| crystal | symmetry | case | theory | calculated Eg (direct) [eV] | expt. |
|---|---|---|---|---|---|
| CaGaGeH | No. 156 | +1% isotropic strain within the (0001) plane | DFT-LDA | 0.614 | - |
| InGaSe2 | - | sheet, +1.6% uniaxial strain in its plane, at right angles to a shortest lattice vector | DFT (PBE) | 1.409 | - |
| Na2InCl3 | P-3m1 | - | HSE06@PBE | 3.595 | - |
| HfTiO4 | Cmmm | - | PW91 | 2.179 | - |
| In2AlGaN4 | No. 156 | - | HSE06@PBE | 1.704 | - |
| h-BN | - | P = 2 GPa | r2SCAN meta-GGA | 3.916 | BN (hexagonal (layered), P63/mmc): smallest direct gap = 6.42 eV (film, 300 K, photocurrent excitation spectroscopy) |
| TiO2 | P3121 | - | PBEsol0 | 5.866 | TiO2 (anatase, I41/amd): smallest direct gap = 3.98 eV (experiment quoted from earlier work) |
| Cd3STe2 | I-4m2 | +2% biaxial strain in the (100) plane | HSE06 hybrid DFT | 1.156 | - |